formula; space group; case; functional; remark; result
VCuRb2Se4; Fddd; -; r2SCAN+rVV10; -; magnetic moment per atom 0.00 μB per atom
AlZnCo4Fe2; P4/mmm; -; r2SCAN; -; magnetic moment per atom 1.34 μB per atom
Cd5ZnS6HCl; Pmn21; -; r2SCAN+rVV10; -; magnetic moment per atom 0.00 μB per atom
GaCo3Sc2; P63/mmc; (0001) facet; RPBE; -; E_ads(N) from RPBE -1.37 eV
Cr7Ga2Te16; R-3m; -; r2SCAN+D4; -; "maximum magnetic moment on an individual atom 3.26 Bohr magnetons; magnetisation μ_0M 0.00 T; abs(P(E_F)) 0.00 %; ferromagnetic stabilization energy relative to the lowest competing magnetic order -13 meV per magnetic atom"
zirconium(IV) selenide; Fd-3m; (110) facet; r2SCAN; -; E_surf 0.61 J/m2
Li3LaAs2; P-3m1; -; r2SCAN; -; "shear modulus 42 GPa; modulus of elasticity 100 GPa"
Ho8Mg5Ni6; P4/mbm; -; r2SCAN; 4f moments left out; magnetic moment per atom 0.00 μB per atom
ortho-II YBCO6.5; -; -; r2SCAN; -; "maximum magnetic moment on an individual atom 0.47 Bohr magnetons; magnetisation μ_0M 0.00 T; abs(P(E_F)) 0.00 %; ferromagnetic stabilization energy relative to the lowest competing magnetic order -40 meV per magnetic atom"
SrSc3O5; Cmcm; -; r2SCAN; -; "theoretical density 4.53 g/cm^3; formation energy ΔE_cp relative to the most competing phases 41 meV/atom; atomization energy per atom 6.64 eV atom⁻¹; total DOS at the Fermi energy 0.23 per eV per atom"
CaSb2O4; P42/mbc; -; r2SCAN+rVV10, with faces that a learned potential relaxed and DFT didn't; -; 5 nm particle formation energy from slabs optimized with a machine learning potential rather than DFT -1.922 eV atom⁻¹
Y2Zr7O2N8; R-3m; -; r2SCAN; -; "theoretical density 6.60 g/cm^3; atomization energy per atom 6.97 eV atom⁻¹; total DOS at the Fermi energy 0.218 per eV per atom"
LiTiPt2; Fm-3m; (331) surface; r2SCAN; -; E_surf 1.54 J/m2
C12As4N12BrF31; P1; (100) facet; r2SCAN+rVV10; -; E_surf 0.11 J/m2
PbLi2O2; C2/c; -; HSE06; -; calculated band gap 3.14 eV
WAgBa2O6; I4/m; -; r2SCAN+U; -; "shear modulus 42 GPa; modulus of elasticity 112 GPa"
AlPt3Si5; Imm2; -; r2SCAN; -; "shear modulus 43 GPa; modulus of elasticity 119 GPa"
Cd3SnSF6; R3m; -; r2SCAN+rVV10; -; magnetic moment per atom 0.00 μB per atom
Al6Zr7Sc; P-6m2; (11-21) facet; r2SCAN; -; E_surf 1.91 J/m2
AsTe2; C2/m; -; r2SCAN+rVV10; -; "theoretical density 6.21 g/cm^3; formation energy ΔE_cp relative to the most competing phases 58 meV/atom; atomization energy per atom 2.64 eV atom⁻¹; total DOS at the Fermi energy 0.37 per eV per atom"
half-Heusler zirconium nickel stannide; F-43m; -; r2SCAN; -; enthalpy of formation -0.75 eV atom⁻¹
LiCd2GaTe4; I-4; In on Cd's site; the study of a defect (r2SCAN, against HSE06's band edges, with one trapped carrier's self-interaction removed); -; formation energy of the defect with the Fermi level at mid-gap, under growth conditions that favour it 0.14 eV
TiBa3O5; P4/ncc; -; HSE06; -; "calculated minimum direct energy gap 4.35 eV; calculated fundamental gap including spin–orbit effects 4.33 eV"
Al4Cd3Ag5; P-6m2; -; PBEsol; -; volume per atom 17.2 Å³/atom
KGdC2O6; R-3; -; an estimate of Ce³⁺'s light (PBEsol ΔSCF and a learned potential's force constants, scaled to measurement); -; predicted energy of the 5d–4f luminescence of Ce³⁺ 3.49 eV
MnTa15O41; C2; -; r2SCAN; -; volume per atom 13.9 Å³/atom
Sc3Si2; P63mc; -; r2SCAN; -; "shear modulus 66 GPa; modulus of elasticity 158 GPa"
Sn2MnVSb2; F222; -; r2SCAN+rVV10; -; "maximum magnetic moment on an individual atom 3.61 Bohr magnetons; magnetisation μ_0M 0.22 T; abs(P(E_F)) 1 %; ferromagnetic stabilization energy relative to the lowest competing magnetic order 42 meV per magnetic atom"
Rb2GeTe3O12; P-31m; no spin; r2SCAN+U; -; theoretical density 4.63 g/cm^3
manganese(II) chromate; Cmcm; -; r2SCAN+U; -; calculated minimum direct energy gap 0.65 eV
alpha-tristrontium phosphate; -; (01-15) facet; r2SCAN; -; E_surf 0.79 J/m2
AgNaSiS3; Cc; -; r2SCAN+rVV10; -; "theoretical density 3.17 g/cm^3; atomization energy per atom 3.85 eV atom⁻¹"